DFT (PBEsol) run on MoSi2-type OsAl₂, -1% biaxial strain parallel to (110) finished: longitudinal speed of sound in a polycrystal = 6.525 km/s, transverse speed of sound in a polycrystal = 3.975 km/s, elastic Debye temperature = 548.3 K
r2SCAN meta-GGA run on VNb₂CN₂ in I4/mmm finished: resistivity times mean free path, ρλ (along c) = 89.49 10⁻¹⁶ Ω m²
WC run on RbYS₂ in R3̄m finished: bulk modulus = 46 GPa
DFT (PBEsol) run on Ir finished: elastic constant C44 = 285.8 GPa, Drude plasma energy (mean over directions) = 10.74 eV, resistivity times mean free path, ρλ (mean over directions) = 3.680 10⁻¹⁶ Ω m², Poisson's ratio (Hill average) = 0.238, longitudinal speed of sound in a polycrystal = 5.609 km/s, transverse speed of sound in a polycrystal = 3.290 km/s [measured: C44 256 GPa (single crystal, 300 K), Poisson's ratio 0.26 (fcc, 298 K, annealed), longitudinal speed of sound 5.416 km/s (cubic, 0 K), transverse speed of sound 3042 m/s (polycrystal, 293 K); Ir (Fm-3m): product of resistivity and mean free path 3.8 10⁻¹⁶ Ω m² (film, 295 K, by Fuchs' model, Fuchs-Sondheimer fit of resistivity against thickness)]
HSEsol run on zincblende SiC, +1% (001) biaxial strain, out-of-plane dimension fixed finished: calculated band gap = 2.09 eV [measured: unstrained SiC (β (cubic, diamond-type), F-43m): band gap 2.2 eV]
r2SCAN meta-GGA run on ordered Sn₀.₅Ge₀.₂₅Si₀.₂₅ in P4̄m2, +1.2% biaxial strain parallel to (001) finished: energy relative to the unstrained cell = 2.391 meV/atom, mean in-plane stress, positive in tension = 1.200 GPa
DFT (PBEsol) run on LiAg₃Cl₄ in Pm3̄m finished: hole mass (harmonic mean over directions) = 0.692 m_e, shear modulus (Hill average) = 10.24 GPa, Young's modulus (Hill average) = 28.82 GPa, highest zone-centre vibration of the computed cell = 198.5 cm⁻¹, energy of mixing from AgCl and LiCl in the Fm-3m structure = 16.02 meV/atom, Poisson's ratio (Hill average) = 0.407
PET-OMAD-S (machine-learned potential) run on stannite Cu₂ZnGeTe₄ finished: elastic constant C44 = 30.75 GPa, Poisson's ratio (Hill average) = 0.321, longitudinal speed of sound in a polycrystal = 3.723 km/s, transverse speed of sound in a polycrystal = 1.912 km/s, elastic Debye temperature = 213.1 K